DFT results

- SrTiSi₂O₇ [Cmcm], -0.75% [001] uniaxial strain: GW (G0W0 from HSE06) theoretical E_g (direct) 7.429 eV
- Ba3SrGe2Te8 [Pm]: r²SCAN theoretical E_g (direct) 0.923 eV
- CaGa₂Se₄ [I422]: HSE theoretical E_g (direct) 2.872 eV
- brownmillerite Sr₂In₂O₅ [Ima2], +0.8% [100] uniaxial strain: DSH theoretical E_g (direct) 3.572 eV
- SnSO [P2₁2₁2], using the PbSO cell parameters: HSE (remark: doubtful) theoretical E_g (direct) 1.065 eV
- Ba₂AlTaO₆ [Fm3̄m], at a pressure of 15 GPa: GW (G0W0 from PBEsol) theoretical E_g (direct) 5.415 eV
- OsP₄ [C222₁], using the FeP₄ cell parameters: GGA-PBEsol theoretical E_g (direct) 1.125 eV; vs measured: unstrained OsP4 (h, triclinic, P-1): band gap = 0.6 eV (powder, 450 to 500 K, thermal gap, twice the resistivity activation energy, resistivity vs temperature)
- 3R-WS2 [R3m], at 2 GPa: HSEsol theoretical E_g (direct) 2.375 eV; vs measured: WS2 (3R, R3m) at ambient pressure: smallest direct gap = 2.06 eV (77 K, A exciton transition energy, exciton binding not added)
- Mg₃PCl₃ [Pm]: HSE theoretical E_g (direct) 2.849 eV, isotropic shear modulus μ (Hill approximation) 9.11 GPa, VRH Young's modulus 23.90 GPa, Poisson's ratio (Hill) 0.311, v_L (polycrystal) 4.305 km/s, speed of sound (shear waves, polycrystal) 2.253 km/s
- CsMgTlF₄ [I4mm]: evGW0@r2SCAN theoretical E_g (direct) 7.330 eV
- Ag₂CdGeSe₃Te [Cm]: r²SCAN theoretical E_g (direct) 0.169 eV
- Li₂CaMgBr₄Cl₂ [P1], +2% [010] uniaxial strain: HSE theoretical E_g (direct) 5.785 eV
- Sr4S2BrCl3 [Cm]: GGA-PBEsol theoretical E_g (direct) 3.670 eV
- alpha-GeTe, +2.25% [0001]/[11̄00] shear strain: AM05 theoretical E_g (direct) 0.544 eV
- hexagonal La₂O₃ [P3̄m1], biaxially strained by +2.4% in the (101̄0) plane: rVV10 theoretical E_g (direct) 3.841 eV; vs measured: La2O3 (C-form, Ia-3): optical gap = 5.6 eV (film, onset of strong absorption, UV absorption edge)
- ZnTe [P6₄22]: HSE theoretical E_g (direct) 1.279 eV; vs measured: ZnTe (F-43m): band gap = 2.39 eV (2 K)